Simulation summary

Compound; Symmetry; Case; Method; Remark; Result; measured
Y2Sc2CSb2; I4/mmm; (100) surface, 8.9 Å film; DFT (r2SCAN); -; mean density of states in a window of roughly ±0.2 eV centred on E_F 0.718 states/eV per atom; -
MgSc₃Zn(110); Cmcm, orthorhombic; film thickness 9.1 Å; DFT (r2SCAN); -; surface formation energy 1.28 J/m^2; -
SrIn2P2; R-3m; (11-20) surface, 8.2 Å film; DFT (PBEsol); -; ionization energy 3.60 eV; -
CaGe₂Ir₂; I4/mmm, tetragonal; neutral argon interstitial, 25-atom supercell; DFT (PBEsol); -; mean density of states in a window of roughly ±0.4 eV centred on E_F 0.295 states/eV per atom; -
CaPtSi; P2₁3, cubic; -; rMS-RPBEl; doubtful: it includes the strain energy of another functional's geometry; enthalpy of formation -0.92 eV per atom; -
B₃Ca₄O₁₀Sm; Cm, monoclinic; lanthanum-for-calcium substitution (site 1 of 2), substituted fraction x = 1/8; DFT (PBEsol); -; "cell parameter a 8.149 Å; unit-cell edge length b 16.05 Å; unit-cell edge length c 3.589 Å; average bond length at the dopant site (6 nearest neighbors) 2.408 Å; relative change in mean atomic volume 3.063 %"; -
TlSe-type GaInSe₂; -; -; DFT (PBEsol); -; enthalpy of formation -0.50 eV per atom; -
Cd₃PbSe₃Te; Pmm2, orthorhombic; arsenic-for-tellurium substitution, substituted fraction x = 1/4; hybrid DFT (HSE06); -; substitution energy 1.89 eV; -
K₄Sb₂Zn(101̄0); R3̄m, rhombohedral; film thickness 6.9 Å; DFT (r2SCAN); -; "average nearest-neighbor distance 3.022 Å; slab thickness between the outermost nuclei 7.794 Å; min. internuclear distance 2.438 Å"; -
FePd5Cu6; Immm; -; EAM (force field); -; atomic volume 13.2 A^3/atom; -
Ga2Se3; C2/m; -; rVV10; -; "calculated width of the largest electronic gap close to E_F 0.704 eV; calculated energy separation between the highest filled and lowest empty states 0.704 eV"; Ga2Se3 (phase not stated): band gap 1.9 eV
BiScSe₃; R3m, rhombohedral; titanium-for-scandium substitution, doped with 25% titanium; vdW-DF-cx; -; "total spin moment per cell 0.999 Bohr magnetons; largest single-site spin moment (m_max) 0.758 Bohr magnetons"; -
BiCoZr₃(001); P2₁/m, monoclinic; film thickness 13.9 Å; DFT (PBEsol); -; surface formation energy 1.35 J/m^2; -
AsSb₃Se₆; P2₁/m, monoclinic; nanosheet, 1-layer; HSE06+D3; -; calculated smallest valence-to-conduction band gap at the same k-point 1.246 eV; -
ScInS2; P63/mmc; (11-20) surface, 3.7 Å film; DFT (PBEsol); -; E_vac − E_CBM 3.48 eV; -
AgAuPd₂Sn₄; P2/m, monoclinic; neutral gold antisite on the palladium site (next to 2 Au and 6 Sn), 32-atom cell, μ_i = μ_i(pure element); DFT (r2SCAN); -; formation energy 0.81 eV; -
AgAu₂(100); Pnma, orthorhombic; film thickness 8.7 Å; hybrid DFT (HSE06); doubtful: it includes the strain energy of another functional's geometry; surface formation energy 1.02 J/m^2; -
KInP2S7; C2; Ge substituting for P, 1 in 6; DFT (LDA); -; "calculated width of the largest electronic gap close to E_F 1.889 eV; calculated energy separation between the highest filled and lowest empty states 0.000 eV"; -
ScCu6Si2; P4/mmm; -; r2SCAN+SOC; -; mean density of states in a window of roughly ±0.4 eV centred on E_F 0.332 states/eV per atom; -
BeCsF₃; P2₁2₁2₁, orthorhombic; -; DFT (PBEsol); -; atomic volume 18.5 A^3/atom; BeCsF3 (Pnma): volume 18.54 Å³/atom (diffraction)
Ge₂MnSc₂; P4/mbm, tetragonal; -; DFT (PBEsol); not the ground state; enthalpy of formation -0.67 eV per atom; -
FeSiY; P4/nmm, tetragonal; lanthanum-for-yttrium substitution, substituted fraction x = 1/8; BLYP; -; mean density of states in a window of roughly ±0.4 eV centred on E_F 0.846 states/eV per atom; -
Sc2FePt; P4/mmm; (110) surface, 9.0 Å film; DFT (PBEsol); -; work function φ 3.61 eV; -
Au₃Sb₂Sn₂; C2/m, monoclinic; -; DFT (PBEsol); -; bulk modulus B_0 80 GPa; -
AuCuHfIn; -; slab cut parallel to the (110) plane, ≈9-Å-thick layer; hybrid DFT (HSE06); -; work function φ 4.61 eV; -
Al2Si2S3O3; P1; -; r2SCAN+D4; -; calculated band gap 2.87 eV; -
Al₄GaIr₅; P4/mmm, tetragonal; neutral gallium antisite on the iridium site (site 1 of 3), 40-atom supercell; r2SCAN+D3(BJ)-ATM; -; mean density of states in a window of roughly ±0.4 eV centred on E_F 0.345 states/eV per atom; -
Cs₂PdS₂(010); Immm, orthorhombic; film thickness 18.4 Å; r2SCAN+SOC; -; E_vac − E_CBM 3.05 eV; -
TiNbSi; P-62m; (10-10) surface, 17.6 Å film; HISS+SOC; -; calculated band gap 0.00 eV; -
Mo₂S₃Se; Pm, monoclinic; nanosheet, 2 monolayers; r2SCAN+D3(BJ); -; energy of cleavage 0.47 J/m^2; -
S₃ScU; Cmcm, orthorhombic; -; N12; -; "mean density of states in a window of roughly ±0.4 eV centred on E_F 0.936 states/eV per atom; spin polarization P close to the Fermi level 80.29 %; largest single-site spin moment (m_max) 2.408 Bohr magnetons"; -
InGa2AlSe6; C2/c; (110) surface, 8.4 Å film; HSE12; doubtful: it includes the strain energy of another functional's geometry; surface formation energy 0.24 J/m^2; -